Computed values

MgRuGe (space group I4mm) was studied in r²SCAN, where its net spin moment equals 0.00 Bohr magnetons per atom.
Within rev-vdW-DF2, SrHBr (space group P4/nmm) is found to have a net spin moment of 0.00 Bohr magnetons per atom.
La2O2(CN2) (space group Fmm2) was studied in r²SCAN, where its net spin moment equals 0.00 Bohr magnetons per atom.
Within GGA-PBEsol, Co2Os3Ir4C (space group P-3m1) is found to have a net spin moment of 0.00 Bohr magnetons per atom.
Within r²SCAN, Na2ZnSiSe4 (space group I-42m) is found to have a net spin moment of 0.00 Bohr magnetons per atom.
CuScTe2 (space group P3m1) was studied in r²SCAN, where its net spin moment equals 0.00 Bohr magnetons per atom.
K2Ta2NiAs4 (space group C222) was studied in r2SCAN+rVV10, where its net spin moment equals 0.00 Bohr magnetons per atom.
Within r²SCAN, Mg5Ga2Sn (space group P4/mmm) is found to have a net spin moment of 0.00 Bohr magnetons per atom.
Within r²SCAN, Ca(N3)2 (space group Fddd) is found to have a net spin moment of 0.00 Bohr magnetons per atom.
BaPdAl (space group P213) was studied in r²SCAN, where its net spin moment equals 0.00 Bohr magnetons per atom.
AgAuF4 (space group C2/m) was studied in r2SCAN+rVV10, where its net spin moment equals 0.00 Bohr magnetons per atom.
Within r²SCAN, Ce2ON2 (space group P-3m1) is found to have a net spin moment of 0.00 Bohr magnetons per atom.
Within r2SCAN+rVV10, BaZnAlI7 (space group P1) is found to have a net spin moment of 0.00 Bohr magnetons per atom.
Within r²SCAN, SrMg2F6 (space group P-31m) is found to have a net spin moment of 0.00 Bohr magnetons per atom.
Measurements on Fe3GaTe2 (P63/mmc) find a saturation moment per atom of 0.8403 μB (single crystal, 3 K, vibrating sample magnetometry). Within r2SCAN+rVV10, Fe3GaTe2 (space group P63/mmc) (remark: the magnetic order is undecided) is found to have a net spin moment of 1.20 Bohr magnetons per atom.
Within r²SCAN, Li2MgTiO4 (space group I-4m2) is found to have a net spin moment of 0.00 Bohr magnetons per atom.
Within r²SCAN, TiOF2 (space group C2/m) is found to have a net spin moment of 0.00 Bohr magnetons per atom.
Within r²SCAN, BeAl3ThO3(BO3)3 (space group R32) is found to have a net spin moment of 0.00 Bohr magnetons per atom.
Y2O (space group I41/amd) was studied in r²SCAN, where its net spin moment equals 0.00 Bohr magnetons per atom.
Within r²SCAN, Mg(SCN)2 (space group P21/c) is found to have a net spin moment of 0.00 Bohr magnetons per atom.
Within r2SCAN+rVV10, ordered AgTe1.5S0.5 (space group P-3m1) is found to have a net spin moment of 0.00 Bohr magnetons per atom.
In experiments on Fe2O3 (Pna21), the saturation moment per atom is 0.09378 μB (nanostructure, 5 K, SQUID magnetometry). Within r2SCAN+U, Fe2O3 (space group Pna21) is found to have a net spin moment of 0.00 Bohr magnetons per atom.
Within r²SCAN, LiBaBr3 (space group Cmcm) is found to have a net spin moment of 0.00 Bohr magnetons per atom.
Within r²SCAN, Pb2Pt3O8 (space group R-3m) is found to have a net spin moment of 0.00 Bohr magnetons per atom.
Sr3BeO4 (space group R-3c) was studied in r²SCAN, where its net spin moment equals 0.00 Bohr magnetons per atom.
Be2GeSe4 (space group I-4) was studied in r²SCAN, where its net spin moment equals 0.00 Bohr magnetons per atom.
Within vdW-DF-cx, NaYI4 (space group P2/m) is found to have a net spin moment of 0.00 Bohr magnetons per atom.
ZrTaN3 (space group R3c) was studied in r²SCAN, where its net spin moment equals 0.00 Bohr magnetons per atom.
CaLuPd2 (space group Fm-3m) was studied in r²SCAN, where its net spin moment equals 0.00 Bohr magnetons per atom.
BaTaO3 (space group Pm-3m) was studied in r²SCAN, where its net spin moment equals 0.00 Bohr magnetons per atom.
CuGaAl (space group P4mm) was studied in r²SCAN, where its net spin moment equals 0.00 Bohr magnetons per atom.
Within r²SCAN, ZrTi2Sb (space group P42/mmc) is found to have a net spin moment of 0.00 Bohr magnetons per atom.